Calculated properties

With PBEsol, we obtain for monoclinic Ba2BiTaO6 an electron effective mass m* of 0.47 m₀.
Calculations on CoPtCu6 (P-6m2) (at the lattice parameters of CoPtNi6) with PBEsol+DMFT yield a highest long-lived on-site d-electron moment in the paramagnetic (PM) phase of 1.291 μB, a largest instantaneous d-shell magnetic moment of 1.680 μB and an effective mass enhancement of 3.177.
With MACE-MPA-0+D3(BJ) (machine-learned potential), we obtain for 51R-silicon carbide (R3m) ([0001] axis strained uniaxially by +1.2%) an E_strain of 2.539 meV per atom and a uniaxial stress (tension positive) of 6.457 GPa.
Calculations on L10 PtMn with PBEsol yield an average nearest-neighbor distance ⟨d_NN⟩ of 2.678 Å.
Calculations on Sc2NiPd (P4/mmm) with LDA (remark: doubtful: it includes the strain energy of another functional's geometry) yield a heat of formation of -0.69 eV per atom.
Calculations on TiRhP (Pnma) (at the lattice parameters of ZrRhP) with LDA yield an average DOS within approximately ±0.4 eV of the Fermi level of 0.513 states/eV per atom.
Calculations on NaLiRaSnTe4 (I-4) with HSE06 yield an atomic volume of 36.2 Å³/atom.
Calculations on V3Cr3Ge2 (R32) with r2SCAN yield an atomic volume of 12.4 Å³/atom.
With PET-OMat-S (machine-learned potential), we obtain for ordered CeSeBr0.5Cl0.5 (P-4m2) ([001] axis strained uniaxially by -2%) an E_strain of 2.999 meV per atom and a uniaxial stress (tension positive) of -1.830 GPa.
Calculations on NiAg2CuSn2 (Immm) with r2SCAN yield a heat of formation of 0.07 eV per atom.
With LDA+U, we obtain for FeGaO3 (gallium ferrite) (P63/mmc) (parallel spins) a maximum spin magnetic moment on a single atom of 4.285 μB. Measurements on FeGaO3 (Pna21) find an ordered moment of 3.9 μB (for Fe, Fe1 site).
Calculations on In3BP4 (Imm2) (+1.2% biaxial strain in the (001) plane) with r2SCAN yield a theoretical band gap of 0.00 eV.
Calculations on KLaSn2O6 (P4/mmm) (uniaxial ε_[100] = +2.4%, ε_⊥ = 0) with vdW-DF-cx yield an electron effective mass m* of 0.15 m₀.
Calculations on CoMn2NbO6 (P1) with CHGNet 0.3.0 (machine-learned potential) yield an atomic volume of 11.5 Å³/atom.
With r2SCAN, we obtain for Fe2CuAlC (P4/mmm) an average DOS within approximately ±0.2 eV of the Fermi level of 0.363 states/eV per atom, a spin polarization near the Fermi level of -38.68 % and a maximum spin magnetic moment on a single atom of 2.078 μB.
Calculations on Ni2CuSn (P4/mmm) (on the lattice of Pd2CuSn) with r²SCAN+rVV10 yield an average DOS within approximately ±0.2 eV of the Fermi level of 0.587 states/eV per atom, a mean magnitude of the group velocity on the Fermi surface of 4.507 10⁵ m/s and a maximum spin magnetic moment on a single atom of 0.000 μB.